{"formula": "InGaAl2N4", "sg": "P1, No. 1", "xc": "PET-OMAD-S (machine-learned potential)", "energy difference ΔE with respect to the Pmm2 ordered configuration [meV atom⁻¹]": 1.712}
{"formula": "Hf5C2N3", "sg": "R-3m, No. 166", "xc": "DFT-PBE", "calculated E_gap [eV]": 0.00}
{"formula": "HfTa2Fe", "sg": "P4/mmm, No. 123", "xc": "DFT (LDA)", "volume [Å³/atom]": 16.1}
{"formula": "ordered Mg0.25Zn0.75O", "sg": "Pmm2, No. 25", "case": "biaxially strained by -0.75% in the (001) plane", "xc": "DFT-PBE", "strain energy [meV atom⁻¹]": 0.487, "average in-plane stress (tensile positive) [GPa]": -0.774}
{"formula": "CaF2-type cobalt disilicide", "experiment": "volume 12.87 Å³/atom (diffraction)", "xc": "r²SCAN+rVV10", "volume [Å³/atom]": 12.5}
{"formula": "NaSb", "sg": "P21/c, No. 14", "case": "(100) plane strained biaxially by -2.4%, remaining dimensions unchanged", "experiment": "unstrained NaSb (P21/c): band gap 0.82 eV", "xc": "r²SCAN+rVV10", "calculated minimum vertical band gap [eV]": 0.843}
{"formula": "NaNbO3 (sodium metaniobate)", "sg": "Amm2, No. 38", "xc": "DFT-PBEsol", "average high-frequency dielectric constant": 5.351}
{"formula": "PbSnCl6", "sg": "Pmma, No. 51", "xc": "optB88-vdW", "remark": "doubtful", "D(E) averaged from about 0.4 eV below to about 0.4 eV above EF [states/eV per atom]": 0.623}
{"formula": "Ga3Al3PAs5", "sg": "P3m1, No. 156", "xc": "DFT (LDA)", "elastic tensor component C13 [GPa]": 38.90, "elastic tensor component C33 [GPa]": 153.8, "elastic tensor component C44 [GPa]": 38.97, "Hill-averaged Poisson ratio": 0.260, "calculated Vickers hardness (empirical relation) [GPa]": 6.705, "polycrystalline longitudinal elastic wave velocity vl [km/s]": 5.575}
{"formula": "VMgAs", "sg": "Fmm2, No. 42", "xc": "DFT-PBEsol", "volume [Å³/atom]": 16.7}
{"formula": "AlCNi3", "sg": "Pm-3m", "case": "-1.5% biaxial strain in the (001) plane", "xc": "DFT-PBE", "volumetric mass density [g/cm³]": 6.785, "average nearest-neighbor distance [angstrom]": 2.022, "shortest Ni–X distance (X in the first shell) [angstrom]": 1.858, "distance from Ni to its farthest first-shell neighbor [angstrom]": 1.905, "strain perpendicular to the (001) plane [%]": 0.978}
{"formula": "CsKBrI", "sg": "P4mm, No. 99", "xc": "PET-OMAD-S (machine-learned potential)", "Hill-averaged shear modulus GH [GPa]": 5.78, "modulus of elasticity (Hill average) [GPa]": 14.58, "elastic tensor component C11 [GPa]": 19.23, "elastic tensor component C12 [GPa]": 12.66, "elastic tensor component C13 [GPa]": 2.88, "elastic tensor component C33 [GPa]": 18.45}